Computed values

Within HSE06@PBE, a neutral native Hf interstitial in MgHfTa₂O₈ in C2, No. 5 (24-atom supercell) is found to have a computed maximum gap around the Fermi energy of 2.946 eV and a computed E_LUMO − E_HOMO of 0.091 eV.

O substituting for N (next to 5 Sc) in Sc3GaN4 in Pm (1 in 16) was studied in PBE, where its computed maximum gap around the Fermi energy equals 1.250 eV and its computed E_LUMO − E_HOMO equals 0.000 eV.

InGa₂P₃ in P6₃mc, No. 186 was studied in HSE06@PBE, where its computed maximum gap around the Fermi energy equals 1.688 eV and its computed E_LUMO − E_HOMO equals 1.688 eV.

A neutral As-site vacancy in Ga₄As₃P in P4̄3m, No. 215 (32-atom supercell) was studied in PBE, where its computed maximum gap around the Fermi energy equals 0.496 eV and its computed E_LUMO − E_HOMO equals 0.000 eV. Experimentally, Ga4As3P (alloy, F-43m) has a band gap of 1.72 eV (film, photoluminescence).

Within LDA, In at the Zr position in Hf₃ZrO₈ in P4̄2m, No. 111 (1 in every 4 substituted) is found to have a computed maximum gap around the Fermi energy of 4.218 eV and a computed E_LUMO − E_HOMO of 0.000 eV.

Within PBE, K at the Rb position in cubic Rb₂TeBr₆ (1 in every 8 substituted) is found to have a computed maximum gap around the Fermi energy of 2.025 eV and a computed E_LUMO − E_HOMO of 2.025 eV. Measurements on undoped Rb2TeBr6 (Fm-3m) find an optical gap of 2.07 eV (powder, UV-visible absorption edge).

Within PBE0+D3(BJ)-ATM, rock-salt InN in Fm3̄m, No. 225 is found to have a computed maximum gap around the Fermi energy of 1.680 eV and a computed E_LUMO − E_HOMO of 1.680 eV. Measurements on InN (P63mc) find a band gap of 0.69 eV.

O at the N position (site 1 of 4) in Ge₃Si₃N₈ in C2, No. 5 (O doping level: 6.25%) was studied in HSE06@PBE (remark: doubtful), where its computed maximum gap around the Fermi energy equals 1.418 eV and its M_tot per cell equals 0.990 Bohr magnetons.